{"formula": "WRuSi", "sg": "F-43m", "xc": "PET-OMat-S (machine-learned potential)", "mean atomic volume [Å3/atom]": 16.5}
{"formula": "NiAs-type PtSn", "sg": "P6_3/mmc", "xc": "LDA", "mean atomic volume [Å3/atom]": 19.8, "lab value": "volume = 19.81 Å³/atom (diffraction)"}
{"formula": "B2 CoAl", "case": "uniaxially strained by +2% along [001]", "xc": "optB88-vdW", "mean atomic volume [Å3/atom]": 11.5}
{"formula": "rock-salt TiN", "sg": "Fm-3m", "case": "+3.6% uniaxial strain along [001]", "xc": "MEAM (force field)", "mean atomic volume [Å3/atom]": 9.8, "lab value": "unstrained TiN (Fm-3m): volume = 9.51 Å³/atom (diffraction)"}
{"formula": "2H-SnS2", "case": "under biaxial strain of +0.5% in the (0001) plane", "xc": "LDA", "mean atomic volume [Å3/atom]": 21.8}
{"formula": "MgAl2O4 spinel", "sg": "Fd-3m", "xc": "GGA-PBEsol", "mean atomic volume [Å3/atom]": 9.5, "lab value": "volume = 9.87 Å³/atom (diffraction)"}
{"formula": "hexagonal LiO", "case": "under an applied pressure of 1.5 GPa", "xc": "GGA-PBE", "mean atomic volume [Å3/atom]": 8.1, "lab value": "LiO (P63/mmc) at ambient pressure: volume = 8.37 Å³/atom (diffraction)"}
{"formula": "Pt2Al3", "sg": "P-3m1", "case": "under biaxial strain of -3% in the (0001) plane", "xc": "MEAM (force field)", "mean atomic volume [Å3/atom]": 15.7}
{"formula": "GaAl2As3", "sg": "I-4m2", "xc": "GGA-PBEsol", "mean atomic volume [Å3/atom]": 23.0}
{"formula": "Lu", "sg": "P63/mmc", "xc": "r²SCAN", "mean atomic volume [Å3/atom]": 29.0, "lab value": "volume = 29.69 Å³/atom (diffraction)"}
{"formula": "TaHf2C3", "sg": "P-3m1", "xc": "r²SCAN", "mean atomic volume [Å3/atom]": 12.0}
{"formula": "rock-salt MgSe", "case": "under an applied pressure of 6 GPa", "xc": "r²SCAN", "mean atomic volume [Å3/atom]": 18.9}
{"formula": "bcc V", "case": "uniaxially strained by +1.5% along [001]", "xc": "GGA-PBE", "mean atomic volume [Å3/atom]": 13.5, "lab value": "unstrained V (Im-3m): volume = 13.86 Å³/atom (diffraction)"}
{"formula": "CsCl-type TiFe", "xc": "r²SCAN", "mean atomic volume [Å3/atom]": 12.8, "lab value": "volume = 13.18 Å³/atom (diffraction)"}
{"formula": "hexagonal Li3P", "sg": "P63/mmc", "case": "+1% biaxial strain in the (11-20) plane", "xc": "GGA-PBEsol", "remark": "doubtful", "mean atomic volume [Å3/atom]": 14.6, "lab value": "unstrained Li3P (P63/mmc): volume = 14.63 Å³/atom (167 K, diffraction)"}
{"formula": "fluorite-type CoSi2", "sg": "Fm-3m", "xc": "GFN1-xTB (tight binding)", "mean atomic volume [Å3/atom]": 13.7, "lab value": "volume = 12.87 Å³/atom (diffraction)"}
{"formula": "HgS", "sg": "P6_3mc", "xc": "GGA-PBE", "mean atomic volume [Å3/atom]": 27.1, "lab value": "HgS (F-43m): volume = 25.05 Å³/atom (diffraction)"}
{"formula": "LiNiBC", "sg": "P4/nmm", "xc": "GGA-PBEsol", "mean atomic volume [Å3/atom]": 10.7}
{"formula": "Li4Cl3F", "sg": "Pm-3m", "xc": "LDA", "mean atomic volume [Å3/atom]": 13.9}
{"formula": "B1 SrO", "xc": "WC", "mean atomic volume [Å3/atom]": 16.8, "lab value": "volume = 14.99 Å³/atom (diffraction)"}
{"formula": "NbCu", "sg": "P63/mmc", "xc": "r²SCAN", "mean atomic volume [Å3/atom]": 16.5}
{"formula": "face-centered cubic Ti", "case": "under an applied pressure of 8 GPa", "xc": "GGA-PBE", "mean atomic volume [Å3/atom]": 16.3, "lab value": "Ti (P63/mmc) at ambient pressure: volume = 17.66 Å³/atom (diffraction)"}
{"formula": "cubic BP", "case": "under biaxial strain of +1.5% in the (001) plane", "xc": "PET-OMat-S (machine-learned potential)", "mean atomic volume [Å3/atom]": 12.0, "lab value": "unstrained BP (F-43m): volume = 11.68 Å³/atom (diffraction)"}
{"formula": "rutile ZnF2", "sg": "P42/mnm", "xc": "PET-OMat-S (machine-learned potential)", "mean atomic volume [Å3/atom]": 12.2, "lab value": "volume = 11.55 Å³/atom (diffraction)"}
{"formula": "ZrTe", "sg": "P-6m2", "xc": "GGA-PBEsol", "mean atomic volume [Å3/atom]": 23.3, "lab value": "volume = 23.68 Å³/atom (diffraction)"}
{"formula": "PbF2", "sg": "Fm-3m", "xc": "PET-OMAD-S (machine-learned potential)", "mean atomic volume [Å3/atom]": 17.1, "lab value": "volume = 17.38 Å³/atom (diffraction)"}
{"formula": "CsCl-type YRh", "xc": "GGA-PBE", "mean atomic volume [Å3/atom]": 20.3, "lab value": "volume = 19.77 Å³/atom (diffraction)"}
{"formula": "Sr2CaNSb", "sg": "P4/mmm", "xc": "PET-OMAD-S (machine-learned potential)", "mean atomic volume [Å3/atom]": 25.4}
{"formula": "hcp Hf", "sg": "P6_3/mmc", "xc": "r²SCAN", "mean atomic volume [Å3/atom]": 22.4, "lab value": "volume = 22.35 Å³/atom (diffraction)"}
{"formula": "wurtzite GaN", "xc": "GGA-PBE", "mean atomic volume [Å3/atom]": 11.8, "lab value": "volume = 11.52 Å³/atom (diffraction)"}
{"formula": "InSc2N3", "sg": "I-4m2", "xc": "GGA-PBE", "mean atomic volume [Å3/atom]": 15.1}
{"formula": "ε-Ni3N", "xc": "PET-OMat-S (machine-learned potential)", "mean atomic volume [Å3/atom]": 9.8}